First-principles data

According to rev-vdW-DF2, CdSiSb2 (R3m) has an E_f of 0.22 eV/atom. At the DFT-LDA level, WMoS2Se2 (P-6m2, no. 187) shows an E_f of -0.88 eV/atom. According to r²SCAN, ordered AlP0.25As0.75 (R3m, no. 160) has an E_f of -0.66 eV/atom. According to GGA-PBEsol, TiHf2NbO8 (Cmm2, no. 35) has an E_f of -3.20 eV/atom. At the DFT-LDA level, WMoGe2Si2 (P4/mmm, no. 123) (remark: doubtful: it includes the strain energy of another functional's geometry) shows an E_f of -0.28 eV/atom. At the r²SCAN level, In6SbBi (P-6m2, no. 187) (remark: doubtful: it includes the strain energy of another functional's geometry) shows an E_f of 0.15 eV/atom. According to GGA-PBE, ZrMoMn (Amm2, no. 38) has an E_f of -0.12 eV/atom. At the PET-OMAD-S (machine-learned potential) level, ordered GaP0.6As0.4 (R3m, no. 160) shows an E_f of -0.36 eV/atom. According to PET-MAD-S 1.6 (machine-learned potential), Ga6BSb7 (R3m) has an E_f of -0.09 eV/atom. At the PET-OMat-S (machine-learned potential) level, Ta2NbP3 (P3m1) (remark: doubtful: it relaxed to a cell whose proportions differ from the given one's by over 8%) shows an E_f of -0.08 eV/atom. According to GGA-PBEsol, SnPtS2Te2 (Cm) has an E_f of -0.29 eV/atom. At the PET-OMat-S (machine-learned potential) level, MnFeNi6 (Fm-3m, no. 225) shows an E_f of -0.11 eV/atom. At the r²SCAN level, alpha-Si3N4 shows an E_f of -1.28 eV/atom. As measured, it has a formation enthalpy of -828.7 kJ/mol (powder, 298.15 K, fluorine combustion calorimetry). According to r²SCAN, Ga2NCl (P3m1, no. 156) (remark: doubtful: it includes the strain energy of another functional's geometry) has an E_f of -0.37 eV/atom. At the r²SCAN level, Fe2Tl (Cmmm, no. 65) (remark: not the ground state; doubtful: it includes the strain energy of another functional's geometry) shows an E_f of 0.62 eV/atom. At the rVV10 level, Ge2Si (Cmcm, no. 63) (remark: doubtful: it includes the strain energy of another functional's geometry) shows an E_f of 0.04 eV/atom. According to GGA-PBEsol, TiCrSe2 (P-3m1) (remark: doubtful: it includes the strain energy of another functional's geometry) has an E_f of -0.69 eV/atom. At the SevenNet-0 (machine-learned potential) level, MgZnSc4O8 (F-43m, no. 216) shows an E_f of -3.13 eV/atom. According to revTPSS, MnC2O6 (P2_1/c, no. 14) (FM) (remark: doubtful: it includes the strain energy of another functional's geometry) has an E_f of -1.30 eV/atom. At the WC level, LiPdIn2 (Fm-3m) shows an E_f of -0.47 eV/atom. According to GGA-PBEsol, YScN2 (C2/m, no. 12) has an E_f of -1.93 eV/atom. According to GGA-PBEsol, AuSbSe2 (P3m1, no. 156) has an E_f of 0.08 eV/atom. According to GGA-PBEsol, FeAu2Ni (P4/mmm, no. 123) (remark: not the ground state; doubtful: it includes the strain energy of another functional's geometry) has an E_f of 0.18 eV/atom. At the PW91 level, MgHg4Se3Te2 (R3m, no. 160) shows an E_f of -0.46 eV/atom.